DFT results

Calculations on Ag2TaNbO6 (R-3) with MACE-MPA-0 (machine-learned potential) yield a second-order elastic constant C44 of 66.89 GPa, a polycrystalline Poisson's ratio ν (Hill average) of 0.314, a v_L (polycrystal) of 5.764 km s⁻¹, a shear sound speed (polycrystalline) of 3.003 km s⁻¹ and a Debye characteristic temperature from elastic data of 430.3 K.
With PET-MAD-S 1.6 (machine-learned potential), we obtain for GaAlP2 (P3m1) (on the lattice of GaAlAs2) a second-order elastic constant C44 of 38.13 GPa, a polycrystalline Poisson's ratio ν (Hill average) of 0.160, a v_L (polycrystal) of 6.183 km s⁻¹, a shear sound speed (polycrystalline) of 3.934 km s⁻¹ and a Debye characteristic temperature from elastic data of 453.5 K.
With DFT (PBE), we obtain for wurtzite InN (remark: doubtful) a second-order elastic constant C44 of 45.51 GPa, a polycrystalline Poisson's ratio ν (Hill average) of 0.314, an empirically predicted hardness H_V of 7.788 GPa, a v_L (polycrystal) of 5.346 km s⁻¹, a shear sound speed (polycrystalline) of 2.786 km s⁻¹ and a Debye characteristic temperature from elastic data of 367.6 K. As measured, it has a nanoindentation hardness of 8.8 GPa (295 K, nanoindentation on the basal faces) and a Debye temperature of 660 K (wurtzite, calorimetric, calorimetry). As measured, InN (P63mc) has a C44 of 55 GPa (film, grazing-incidence inelastic x-ray scattering).
Calculations on Fe3In2 (R-3m) with PET-OMat-S (machine-learned potential) yield a second-order elastic constant C44 of 30.51 GPa.
With MACE-MPA-0 (machine-learned potential), we obtain for Nb5SiC6 (P31m) a second-order elastic constant C44 of 76.41 GPa, a polycrystalline Poisson's ratio ν (Hill average) of 0.369, a v_L (polycrystal) of 7.183 km s⁻¹, a shear sound speed (polycrystalline) of 3.275 km s⁻¹ and a Debye characteristic temperature from elastic data of 470.0 K.
With DFT (PBE), we obtain for damiaoite (PtIn2) a second-order elastic constant C44 of 27.81 GPa.
With DFT-LDA, we obtain for wurtzite CdO (remark: doubtful) a second-order elastic constant C44 of 16.49 GPa, a polycrystalline Poisson's ratio ν (Hill average) of 0.436, a v_L (polycrystal) of 4.386 km s⁻¹, a shear sound speed (polycrystalline) of 1.474 km s⁻¹ and a Debye characteristic temperature from elastic data of 198.9 K. As measured, CdO (NaCl structure, Fm-3m) has a Debye temperature of 255 K (diffraction, divalent-ion scattering factors, X-ray Debye-Waller factors).
Calculations on InScN2 (P3m1) with PET-OMat-S (machine-learned potential) yield a second-order elastic constant C44 of 49.01 GPa, a polycrystalline Poisson's ratio ν (Hill average) of 0.326, a v_L (polycrystal) of 6.183 km s⁻¹, a shear sound speed (polycrystalline) of 3.140 km s⁻¹ and a Debye characteristic temperature from elastic data of 422.1 K.
Calculations on Lu4Y2O9 (R3) with MACE-MPA-0 (machine-learned potential) yield a second-order elastic constant C44 of 86.16 GPa, a polycrystalline Poisson's ratio ν (Hill average) of 0.352, a v_L (polycrystal) of 5.139 km s⁻¹, a shear sound speed (polycrystalline) of 2.458 km s⁻¹ and a Debye characteristic temperature from elastic data of 349.3 K.
With MACE-MPA-0 (machine-learned potential), we obtain for KLaNb2O6 (P4/mmm) a second-order elastic constant C44 of 46.54 GPa.
Calculations on rock salt ZrC with DFT (PBE) yield a second-order elastic constant C44 of 152.5 GPa, a polycrystalline Poisson's ratio ν (Hill average) of 0.209, a v_L (polycrystal) of 8.222 km s⁻¹, a shear sound speed (polycrystalline) of 4.985 km s⁻¹ and a Debye characteristic temperature from elastic data of 694.5 K. Experiment gives it a C44 of 159.3 GPa (cubic, single crystal, 298 K), a Poisson's ratio of 0.19 (cubic), a longitudinal speed of sound of 8.24 km/s (298 K) and a Debye temperature of 649 K (calorimetric, per gram-atom of alloy, low-temperature heat capacity).
Calculations on PbGeSeTe (P4/mmm) with DFT (PBEsol) yield a second-order elastic constant C44 of 19.04 GPa, a polycrystalline Poisson's ratio ν (Hill average) of 0.236, a v_L (polycrystal) of 3.637 km s⁻¹, a shear sound speed (polycrystalline) of 2.138 km s⁻¹ and a Debye characteristic temperature from elastic data of 230.1 K.
Calculations on TaCu5 (P6322) with EAM (force field) yield a second-order elastic constant C44 of 42.21 GPa, a polycrystalline Poisson's ratio ν (Hill average) of 0.337, a v_L (polycrystal) of 4.189 km s⁻¹, a shear sound speed (polycrystalline) of 2.080 km s⁻¹ and a Debye characteristic temperature from elastic data of 300.9 K.
With SevenNet-l3i5 (machine-learned potential), we obtain for Rb2Sn2O5 (P4/mmm) a second-order elastic constant C44 of 31.77 GPa and a polycrystalline Poisson's ratio ν (Hill average) of 0.289.
With DFT (PBEsol), we obtain for Li2AgIn (F-43m) a second-order elastic constant C44 of 41.26 GPa and a polycrystalline Poisson's ratio ν (Hill average) of 0.317.
Calculations on CdBe4Se5 (I-4m2) with SevenNet-0+D3(BJ) (machine-learned potential) yield a second-order elastic constant C44 of 25.10 GPa, a polycrystalline Poisson's ratio ν (Hill average) of 0.330, a v_L (polycrystal) of 4.595 km s⁻¹, a shear sound speed (polycrystalline) of 2.313 km s⁻¹ and a Debye characteristic temperature from elastic data of 290.4 K.
Calculations on TiAgCoAl (P4mm) with MACE-MPA-0 (machine-learned potential) yield a second-order elastic constant C44 of 68.29 GPa, a polycrystalline Poisson's ratio ν (Hill average) of 0.311, a v_L (polycrystal) of 5.326 km s⁻¹, a shear sound speed (polycrystalline) of 2.787 km s⁻¹ and a Debye characteristic temperature from elastic data of 379.5 K.
Calculations on fcc Cu with DFT (PBE) yield a second-order elastic constant C44 of 77.67 GPa. When it is measured, the C44 is 75 GPa (single crystal, 300 K).
With DFT (PBEsol), we obtain for Mg2CdZnO4 (P4/mmm) a second-order elastic constant C44 of 86.46 GPa.
With MACE-MPA-0 (machine-learned potential), we obtain for MgCd4S5 (R3m) a second-order elastic constant C44 of 12.63 GPa.
With PET-OMat-S (machine-learned potential), we obtain for PdAuZn2Ge2 (R3m) a second-order elastic constant C44 of 8.13 GPa, a polycrystalline Poisson's ratio ν (Hill average) of 0.449, a v_L (polycrystal) of 3.433 km s⁻¹, a shear sound speed (polycrystalline) of 1.044 km s⁻¹ and a Debye characteristic temperature from elastic data of 133.4 K.
Calculations on Ni4GeSi3 (R3) with SevenNet-l3i5 (machine-learned potential) yield a second-order elastic constant C44 of 24.96 GPa.
Calculations on Li2SbNbO6 (P4/m) with SevenNet-l3i5 (machine-learned potential) yield a second-order elastic constant C44 of 66.17 GPa, a polycrystalline Poisson's ratio ν (Hill average) of 0.234, a v_L (polycrystal) of 7.473 km s⁻¹, a shear sound speed (polycrystalline) of 4.404 km s⁻¹ and a Debye characteristic temperature from elastic data of 641.1 K.
With MACE-MPA-0 (machine-learned potential), we obtain for CdCu3O4 (P3m1) a second-order elastic constant C44 of 10.99 GPa.